Simulation summary

## ordered PbHg0.5Zn1.5Te3 (No. 156)
MACE-MPA-0 (machine-learned potential) results
volume: 36 Å3/atom

## WV2B6 (P6/mmm)
DFT (PBEsol) results
volume: 8 Å3/atom

## Y2Fe2CSi2 (No. 12), under 1.5 GPa
HSE06 hybrid DFT results
volume: 15 Å3/atom

## TiAgCu2 (No. 225)
DFT-LDA results
volume: 13 Å3/atom

## β-lutetium pyrosilicate
r2SCAN+D3(BJ)-ATM results
volume: 12 Å3/atom
experiment: volume 12.51 Å³/atom (293 K, diffraction)

## AlBAs2 (No. 115), ε_biax = +1.5% in the (001) plane
PET-MAD-S 1.6 (machine-learned potential) results
volume: 18 Å3/atom

## CaLa2CrO6 (No. 148)
r2SCAN meta-GGA results
volume: 13 Å3/atom

## molybdenum dinitride (No. 194)
DFT (PBEsol) results
volume: 9 Å3/atom

## 4H-zinc sulphide, ε_biax = +3.6% in the (0001) plane
DFT (PBEsol) results
volume: 20 Å3/atom
experiment: unstrained ZnS (4-layer polytype, P63mc): volume 19.81 Å³/atom (diffraction)

## Y3ScO6 (No. 148), [11-20] axis strained uniaxially by +2%
MACE-MPA-0 (machine-learned potential) results
volume: 15 Å3/atom

## ZnGaAlS3O (No. 1)
SevenNet-0 (machine-learned potential) results
volume: 19 Å3/atom

## B11 AgTi (P4/nmm)
EAM (force field) results
volume: 18 Å3/atom
experiment: AgTi (P4/mmm): volume 17.17 Å³/atom (diffraction)